{"formula": "rock-salt ScN", "sg": "Fm-3m", "xc": "r²SCAN+SOC", "volume per atom [Å³ per atom]": 11.4, "experimental value": "volume = 10.94 Å³/atom (diffraction)"}
{"formula": "ordered W0.25Mo0.75S2", "sg": "Cm", "xc": "rev-vdW-DF2", "calculated direct band gap [eV]": 1.506}